First-principles data

Within MACE-MPA-0 (machine-learned potential), NbMoRuCo (Pmmm) (under biaxial strain of +1.2% in the (001) plane) is found to have a volume of 14.7 A^3/atom.
Within PBE+D3(BJ), Sn2SSe2Te (P-3m1) is found to have a volume of 25.8 A^3/atom.
Within DFT-PBEsol, Ni3Sn2Bi2 (Cm) (uniaxial ε_[100] = +3%, ε_⊥ = 0) is found to have a DOS near E_F (about ±0.2 eV) of 0.474 states/eV per atom, an elastic strain energy of 7.892 meV/atom and a uniaxial stress (tension positive) of 4.311 GPa.
niobium pentoxide (Pbam) (+0.5% strain applied along the [010] axis) was studied in DFT-HSE06, where its calculated lowest direct bandgap equals 4.052 eV. Experimentally, unstrained Nb2O5 (orthorhombic, Pbam) has a band gap of 3.5 eV.
bcc tantalum was studied in DFT-PBEsol, where its C44 equals 81.18 GPa, its Poisson's ratio (Voigt–Reuss–Hill average) equals 0.346, its polycrystalline longitudinal sound velocity equals 4.232 km/s, its polycrystalline shear wave velocity equals 2.056 km/s and its Debye temperature from elastic wave velocities equals 263.9 K. Measurements on Ta (Im-3m) find a C44 of 82 GPa (bcc, 300 K, adiabatic), a Poisson's ratio of 0.34 (bcc, 298 K), a longitudinal speed of sound of 4.1 km/s (polycrystal, 293 K), a transverse speed of sound of 2036 m/s (293 K) and a Debye temperature of 250 K (calorimetric, low-temperature limit).
face-centered cubic titanium was studied in EAM (force field), where its bulk modulus equals 98 GPa. In the lab, Ti (hcp, P63/mmc) shows a bulk modulus of 107 GPa (polycrystal).
Within DFT-PBE, Nb4CO3 (Pmmm) (remark: doubtful: the k-mesh, or the interpolation on it, may be too coarse) is found to have a DOS near E_F (about ±0.2 eV) of 0.599 states/eV per atom.
Within PET-MAD-S 1.6+D3(BJ) (machine-learned potential), YScInN3 (Imm2) is found to have a bulk modulus of 185 GPa.
ordered In0.5Ga0.5As (P3m1) was studied in PET-OMat-S+D3(BJ) (machine-learned potential) (remark: without LO-TO splitting), where its highest optical phonon frequency at Γ equals 242 cm-1.
Within DFT (LDA), WSTe (P-6m2) (remark: doubtful: it includes the strain energy of another functional's geometry) is found to have a formation energy from the elements of -0.47 eV per atom.
A sheet of SnGeS2Se2 (-1% uniaxial strain along a shortest lattice vector) was studied in DFT-PBEsol, where its elastic strain energy equals 0.859 meV/atom and its uniaxial stress (tension positive) equals -0.720 N/m.
TiTaWSi6 (P2) was studied in SevenNet-l3i5 (machine-learned potential), where its isotropic shear modulus μ (Hill approximation) equals 63.64 GPa, its Hill-averaged Young's modulus equals 170.5 GPa, its Poisson's ratio (Voigt–Reuss–Hill average) equals 0.340, its polycrystalline longitudinal sound velocity equals 5.878 km/s, its polycrystalline shear wave velocity equals 2.896 km/s and its Debye temperature from elastic wave velocities equals 400.4 K.
CuIn (P4/mmm) (relaxed from P4/mmm) was studied in DFT (LDA), where its DOS near E_F (about ±0.2 eV) equals 0.336 states/eV per atom and its average band velocity magnitude at E_F equals 11.25 10⁵ m/s.
Zn2SSe (P-4m2) was studied in DFT-PBE, where its min. optical phonon freq. at Γ (imag. as negative) equals 79.65 cm-1.
rhombohedral bismuth selenide was studied in HSE06@PBE, where its calculated lowest direct bandgap equals 0.517 eV. Measurements on Bi2Se3 (R-3m) find a band gap of 0.2 eV (trigonal layered, optical measurement).
Within PBE0@PBE, collinsite (Ca2MgH4P2O10) (under biaxial strain of +1% in the (001) plane) is found to have a calculated lowest direct bandgap of 8.348 eV.
Within DFT-PBE, RbAuBr3 (C2/m) is found to have a formation energy from the elements of -0.95 eV per atom.
lanthanum yttrium oxide (P3m1) (under biaxial strain of +4.5% in the (10-10) plane) was studied in DFT (LDA), where its elastic strain energy equals 18.89 meV/atom and its half-trace of the in-plane stress tensor (compression negative) equals 4.561 GPa.
Within PBEsol0, Sc2Ge2O5 (P-3m1) is found to have a calculated E_g of 2.35 eV.
ordered Hf0.75Zr0.25S2 (C2/m) (under biaxial strain of +3% in the (100) plane) was studied in PBE+D3(BJ) (remark: doubtful), where its electron band mass equals 0.67 m_0.
SnAl2 (Immm) (pressure: 2 GPa) was studied in DFT-PBE, where its volume equals 20.1 A^3/atom.
CdMnO2 (R-3m) (+1.2% biaxial strain in the (0001) plane) was studied in AM05, where its net magnetic moment μ equals 1.24 μB per atom.
Within DFT-PBE, rhombohedral perovskite potassium niobate (under biaxial strain of +1% in the (0001) plane) is found to have a cell length a of 5.785 angstrom, a length of lattice vector c of 7.028 angstrom, a density of 4.402 g/cm^3, a mean NN distance of 2.058 angstrom, a shortest O–neighbor distance in the first coordination shell of 1.878 angstrom and a longest O bond length in the first coordination shell of 1.878 angstrom. Experiment gives unstrained KNbO3 (distorted perovskite, Amm2) a density of 4.62 g/cm³.
ordered Mg0.75Zn0.25O (Pmmm) was studied in WC, where its calculated E_g equals 2.95 eV.
GeSi11 (C2) (+1.5% [100]/[010] shear strain) was studied in DFT-r2SCAN, where its calculated lowest direct bandgap equals 0.795 eV.
Within DFT-PBE, Zr3WRu2Si3 (Amm2) (+1.5% biaxial strain in the (001) plane) is found to have a longest Ru bond length in the first coordination shell of 3.063 angstrom and a strain perpendicular to the (001) plane of -1.101 %.
Within MACE-MPA-0 (machine-learned potential), ordered Ga0.875Al0.125As (Pm) is found to have a formation energy from the elements of -0.37 eV per atom.
Within DFT (LDA), CaSnCl4 (P4/nmm) (pressure: 2 GPa) is found to have an electron band mass of 0.53 m_0.
K3Ta2NbO9 (P4/mmm) was studied in DFT-PBE, where its calculated lowest direct bandgap equals 2.153 eV.
Within DFT-PBE, HfNb3O8 (Pmm2) is found to have a density of 7.462 g/cm^3, a mean NN distance of 2.036 angstrom, a cell length a of 3.588 angstrom, a cell parameter along the b axis of 7.069 angstrom, a length of lattice vector c of 5.135 angstrom and an average nearest-neighbor distance at the 4-coordinate Nb site of 2.044 angstrom.
ordered Mg0.875Zn0.125O (P2/m) (pressure: 4.5 GPa) was studied in PBE0@PBE, where its calculated E_g equals 6.44 eV.
Within DFT (LDA), In2GaAlO6 (Cm) (under biaxial strain of +1% in the (001) plane) (remark: doubtful) is found to have a hole effective mass (harmonic mean over directions) of 1.905 m_0.